Calculated properties

Ti4AgCu3 in Amm2 / GGA-PBE / volume: 15.1 Å³/atom
1T-SnSe2 in P-3m1 / LDA / volume: 24.5 Å³/atom; vs observed: volume 25.73 Å³/atom (diffraction)
NaFeO2 (sodium ferrite) in C2/m, +1.6% biaxial strain in the (100) plane / SevenNet-l3i5 (machine-learned potential) / volume: 11.2 Å³/atom; vs observed: unstrained NaFeO2 (Pna21): volume 13.60 Å³/atom (diffraction)
CoNi2Cu2 in R3m, -0.75% biaxial strain in the (0001) plane / r²SCAN / volume: 10.8 Å³/atom
Ge3As4 in Fd-3m / PET-OMAD-S (machine-learned potential) / volume: 22.1 Å³/atom
GeSiC2 in R3m / GFN1-xTB (tight binding) (remark: doubtful: it relaxed to a cell whose proportions differ from the given one's by over 8%) / volume: 18.2 Å³/atom
GaAlO3 in I4/mcm, at 16 GPa / PET-OMat-S (machine-learned potential) / volume: 8.9 Å³/atom
diamond cubic silicon / GGA-PBEsol / volume: 20.1 Å³/atom; vs observed: volume 20.02 Å³/atom (298 K, diffraction)
La2YAlO6 in P4/mmm / PET-OMat-S (machine-learned potential) / volume: 13.6 Å³/atom
GaAlAs2 in Cm, +0.8% biaxial strain in the (100) plane / GGA-PBEsol / volume: 23.3 Å³/atom
Sr2HfTiO6 in Fm-3m / PET-OMat-S (machine-learned potential) / volume: 13.2 Å³/atom
AgAu2 in Immm, -4.5% biaxial strain in the (001) plane / LDA / volume: 16.2 Å³/atom